First-principles data

- Pb2V4O9F2 [C2/m]: PBE+U largest spin moment on one atom 1.020 μB
- rhombohedral Ag2FeC2O6 [R-3, No. 148]: PBE+U largest spin moment on one atom 3.770 μB
- rhombohedral Na3Li2FeF8 [R-3m, No. 166]: DFT-r2SCAN largest spin moment on one atom 4.290 μB
- half-Heusler TbNiSb [F-43m]: LAK largest spin moment on one atom 5.851 μB
- trigonal Hf3VS8 [P-3m1, No. 164], (0001) biaxial strain, ε = -1%: rVV10 largest spin moment on one atom 1.049 μB, energy relative to the unstrained cell 2.029 meV/atom, mean in-plane stress, positive in tension -1.546 GPa
- cubic YMn4As12 [Im-3, No. 204]: DFT-PBE largest spin moment on one atom 1.530 μB
- FeSbO4 [Cmmm]: rSCAN largest spin moment on one atom 4.136 μB
- orthorhombic HfTi2TaO8 [Cmmm, No. 65]: DFT-PBE largest spin moment on one atom 0.310 μB
- hexagonal RbNiCl3 [P6_3/mmc, No. 194], -1% [0001] uniaxial strain: DFT-PBE largest spin moment on one atom 1.485 μB, energy relative to the unstrained cell 0.517 meV/atom, uniaxial stress, positive in tension -0.488 GPa; vs experiment: unstrained RbNiCl3 (hexagonal, P63/mmc): ordered moment = 1.5 μB (for Ni, 4.2 K)
- orthorhombic Mn2Ga2O5 [Ima2, No. 46]: DFT-r2SCAN largest spin moment on one atom 4.510 μB
- VOBr, isolated sheet, +2% equibiaxial in-plane strain: DFT-r2SCAN largest spin moment on one atom 1.553 μB, energy relative to the unstrained cell 8.134 meV/atom, mean in-plane stress, positive in tension 2.969 N/m
- Sb2TiAlO6 [Pmm2], at 7.5 GPa: HSEsol largest spin moment on one atom 0.694 μB
- Sr3ZrTiRuO9 [P3m1], -0.8% uniaxial strain along [0001]: DFT-PBEsol largest spin moment on one atom 1.026 μB, energy relative to the unstrained cell 0.499 meV/atom, uniaxial stress, positive in tension -1.645 GPa
- rhombohedral NaTi2Cr6O13 [R-3, No. 148]: DFT-r2SCAN largest spin moment on one atom 3.040 μB
- Li2MnCl4 [Cmmm]: DFT-PBEsol largest spin moment on one atom 4.302 μB
- Mn4Te3Se [R-3m], +1.5% uniaxial strain along [0001]: DFT-PBE largest spin moment on one atom 4.109 μB
- cubic RbVF3 [Pm-3m, No. 221]: RPBE largest spin moment on one atom 2.645 μB
- monoclinic MnZnS2 [Cm, No. 8], (001) biaxial strain, ε = +0.5%: DFT-PBEsol largest spin moment on one atom 4.583 μB
- FeI3O9 [P63], +2.4% uniaxial strain along [0001], other dimensions held: DFT-PBE (remark: not the ground state; doubtful) largest spin moment on one atom 3.974 μB, energy relative to the unstrained cell 0.361 meV/atom; vs experiment: unstrained FeI3O9 (P63): ordered moment = 4.08 μB (for Fe, 1.6 K, neutron powder diffraction)
- CoF3 [Pm-3m]: DFT-PBEsol largest spin moment on one atom 2.753 μB; vs experiment: CoF3 (rhombohedral VF3 type, R-3c): ordered moment = 4.4 μB (for Co, neutron diffraction)
- tetragonal Ba2HgFeS4 [P4/mmm, No. 123]: HSEsol largest spin moment on one atom 3.412 μB
- monoclinic K2MnFeF8 [P2_1/c, No. 14]: DFT-r2SCAN largest spin moment on one atom 4.260 μB
- Ni4TiGeO8 [F-43m], +2.25% biaxial strain in the (111) plane, other dimensions held: DFT-PBEsol largest spin moment on one atom 1.528 μB, mean in-plane stress, positive in tension 9.251 GPa
- rhombohedral InFe3O6 [R3, No. 146]: revPBE largest spin moment on one atom 3.749 μB, hole mass (harmonic mean over directions) 1.763 m_e
- tetragonal CdSn3Cu2O6 [P4mm, No. 99], (001) biaxial strain, ε = -0.75%: PBE+D3(BJ) (remark: doubtful) largest spin moment on one atom 0.139 μB
- rhombohedral MnSe [R-3m, No. 166], (11-20) biaxial strain, ε = +2%: DFT (LDA) largest spin moment on one atom 3.935 μB, highest zone-centre vibration of the computed cell 182.9 cm⁻¹, energy relative to the unstrained cell 6.886 meV/atom, mean in-plane stress, positive in tension 2.994 GPa
- FeCo4O5 [P-1]: PBE+U largest spin moment on one atom 3.690 μB
- Bi2FeAlO6 [R3], +2.4% uniaxial strain along [1-100]: SCAN (remark: not the ground state) largest spin moment on one atom 4.094 μB
- orthorhombic BaMn2As4 [Fddd, No. 70]: DFT-PBE largest spin moment on one atom 1.620 μB
- cubic SbNi6PO12 [F-43m, No. 216]: PBE+U largest spin moment on one atom 1.680 μB
- tetragonal MnS [I-4m2, No. 119], (001) biaxial strain, ε = +1%: DFT-PBE largest spin moment on one atom 3.882 μB, energy relative to the unstrained cell 0.814 meV/atom, mean in-plane stress, positive in tension 0.628 GPa; vs experiment: unstrained MnS (α, Fm-3m): ordered moment = 5 μB (for Mn, low temperature, neutron diffraction)
- NiMn3O7 [R-3]: DFT-r2SCAN largest spin moment on one atom 2.940 μB